compound & symmetry & case & theory & remark & volume [Å³ per atom] & experiment \\
\hline
SiP2O6F2 & P-3 & - & SevenNet-0+D3(BJ) (machine-learned potential) & - & 12.1 & - \\
chalcopyrite ZnSiAs2 & I-42d & -2.4% biaxial strain in the (110) plane & HSE06 & - & 20.9 & - \\
C12H4F4I2O2 & P-1 & - & LDA & doubtful: the cell isn't fully relaxed & 12.6 & volume = 14.75 Å³/atom (296 K, diffraction) \\
tantalum monophosphide & Fm-3m & - & HSE06 & - & 15.9 & - \\
V2TeSe6 & C2/m & - & rev-vdW-DF2 & - & 22.7 & - \\
CdTiSO6 & P-31c & - & PBEsol & - & 10.7 & - \\
Ni4BGe & P4/mmm & - & optB88-vdW & - & 11.6 & - \\
Li3UO4 & Cmmm & - & SevenNet-l3i5 (machine-learned potential) & - & 11.4 & - \\
NbAuGa & P-6m2 & - & OFR2 & - & 16.4 & - \\
La3Ni2N6 & I4/mmm & - & r²SCAN & not the ground state; doubtful & 14.1 & - \\
C & C2/m & -0.5% uniaxial strain along [100] & MACE-MPA-0 (machine-learned potential) & - & 6.1 & unstrained C (Fd-3m): volume = 5.67 Å³/atom (313 K, diffraction) \\
corundum-type indium sesquioxide & - & - & PET-MAD-S 1.6+D3(BJ) (machine-learned potential) & - & 12.6 & volume = 12.61 Å³/atom (diffraction) \\
Sr2SnBr8 & C2/m & - & PBEsol & - & 32.8 & - \\
MnRh2Ge4 & P4/mmm & - & HSE06 & - & 14.7 & - \\
ordered In0.625Ga0.375Se0.875S0.125 & P3m1 & under 1 GPa pressure & rev-vdW-DF2 & - & 26.7 & - \\
beta-Li3TaO4 & C2/c & -1% uniaxial strain along [001] & MACE-MPA-0 (machine-learned potential) & - & 9.7 & unstrained Li3TaO4 (C2/c): volume = 9.43 Å³/atom (293 K, diffraction) \\